DFT results

r²SCAN+rVV10 gives triclinic Pb15VS48 in #1 a B_0 of 18 GPa.
r²SCAN predicts that hexagonal Y6Ni2Pt in #189 has a B_0 of 68 GPa.
r²SCAN gives cubic AlZr4Se8 in #216 a B_0 of 61 GPa.
r²SCAN+rVV10 predicts that tetragonal BeHfTe in #129 has a B_0 of 47 GPa.
r²SCAN gives orthorhombic Pd12PbBi3 in #25 a B_0 of 140 GPa.
r²SCAN predicts that rhombohedral Mo3Se3Br in #148 has a B_0 of 39 GPa.
r²SCAN+rVV10 gives tetragonal Zr3As in #86 a B_0 of 126 GPa.
PBEsol predicts that tetragonal SrNiSn3 in #107 has a B_0 of 66 GPa.
r²SCAN+rVV10 predicts that monoclinic Sc6GeSe5 in #12 has a B_0 of 87 GPa.
r²SCAN predicts that tetragonal Zr4O5N2 in #108 has a B_0 of 228 GPa.
r²SCAN predicts that cubic Pr3CdN in #221 has a B_0 of 72 GPa.
r²SCAN gives tetragonal ZrNiZn5 in #123 a B_0 of 109 GPa.
r²SCAN predicts that tetragonal Pd5GaP in #123 has a B_0 of 181 GPa.
r²SCAN+U+rVV10 gives monoclinic In2V2O7 in #12 a B_0 of 149 GPa.
r²SCAN predicts that trigonal Pt2Au in #164 has a B_0 of 229 GPa.
r²SCAN+U predicts that Ca8La8Co7PdNb8O48 in P1 has a B_0 of 154 GPa.
As measured, GaS (P63/mmc) has a bulk modulus of 37 GPa. r²SCAN+rVV10 predicts that β-GaS has a B_0 of 35 GPa.
r²SCAN+U predicts that triclinic Li5Ni3Mn2O10 in #2 has a B_0 of 134 GPa.
r²SCAN gives NaSc3S4 in P63/mmc a B_0 of 74 GPa.
r²SCAN+rVV10 predicts that orthorhombic KAgTe in #62 has a B_0 of 35 GPa.
r²SCAN+rVV10 predicts that Ba3Sn4Bi in Cmcm has a B_0 of 34 GPa.
Experiment gives SrMnO3 (P63/mmc) a bulk modulus of 115.6 GPa (4-layer polytype, powder, synchrotron XRD in diamond anvil cell). r²SCAN+U+rVV10 predicts that α-SrMnO3 in #194 has a B_0 of 145 GPa.
r²SCAN+rVV10 gives monoclinic La2SnTe in #15 a B_0 of 52 GPa.
r²SCAN predicts that monoclinic Y2Fe2Si2B in #12 has a B_0 of 101 GPa.